* Mn2AlAu (P4/mmm): PBEsol calculated VBM–CBM gap 0.0 eV
* Sc6S2OSe6 (Imm2): SCAN calculated VBM–CBM gap 2.6 eV
* AsGeLa₄Se₂ (Cmmm): PBEsol calculated VBM–CBM gap 0.0 eV
* Ni₂O₇PV (Cm), two-up, one-down spin sequence: PBEsol calculated VBM–CBM gap 0.6 eV
* AlAs₅B₂Ga₂ (Cm): AK13 calculated VBM–CBM gap 1.4 eV
* Zn5SeTe4 (Cm), +2% uniaxial strain along [001]: r²SCAN calculated VBM–CBM gap 1.5 eV
* Hf3Zr2MnGaSb2 (Amm2), spins alternating (001) planes: PBEsol calculated VBM–CBM gap 0.0 eV
* B2 CoGa, +2.4% strain applied along the [001] axis: HISS calculated VBM–CBM gap 0.0 eV
* Ca₂CuGaNi₃Si (P3m1): PBEsol calculated VBM–CBM gap 0.0 eV
* C2H6Cl2SO (P21), at 4 GPa: DD-r2SCANH calculated VBM–CBM gap 4.7 eV
* C₄H₈N₁₀S₈ (P1̄): HSE06+D3(BJ) calculated VBM–CBM gap 1.9 eV
* In3Ga3PSb5 (Pmm2), -3.6% biaxial strain in the (001) plane, other dimensions held: N12-SX calculated VBM–CBM gap 0.0 eV
* copper gallium oxide (Pna2₁), (010) plane strained biaxially by -0.8%: HSE06 calculated VBM–CBM gap 1.0 eV [experiment: unstrained CuGaO2 (Pna21): band gap 1.47 eV (powder, diffuse reflectance absorption edge)]
* CrGaInO₆Sc (R3): HSE06 calculated VBM–CBM gap 4.0 eV
* Hf₄S₃Se₇Sn (P3m1), -1.6% strain applied along the [11̄00] axis: LDA (remark: doubtful: the gap is so narrow that the bands may be crossed or inverted) calculated VBM–CBM gap 0.0 eV
* ordered In₄.₅Ga₀.₅Pb (P4/mmm), (010) plane strained biaxially by +1%: r²SCAN calculated VBM–CBM gap 0.0 eV
* Pb2ZnGe2O7 (P-421m), at 3 GPa: HSE06 calculated VBM–CBM gap 3.4 eV
* OSb₃Se₃ (P6₃/m), in the Bi₃Se₃O lattice: OFR2 calculated VBM–CBM gap 0.0 eV
* SeO3 (P-421c), at 2 GPa: GW (G0W0 from r2SCAN) calculated VBM–CBM gap 5.3 eV
* C₂₆H₁₂S₈ (P1̄): HSE12 calculated VBM–CBM gap 2.3 eV
* silver gallium selenide (Ibam): mTASK calculated VBM–CBM gap 1.8 eV [experiment: AgGaSe2 (chalcopyrite, I-42d): band gap 1.8 eV (298 K)]
* ordered Cs₀.₇₅K₀.₂₅O₂ (C2): OFR2 calculated VBM–CBM gap 0.0 eV
* CaLa₂O₆Pb (R3̄): DD-r2SCANH calculated VBM–CBM gap 4.9 eV
* Mg2Ga (P-62c): LDA calculated VBM–CBM gap 0.0 eV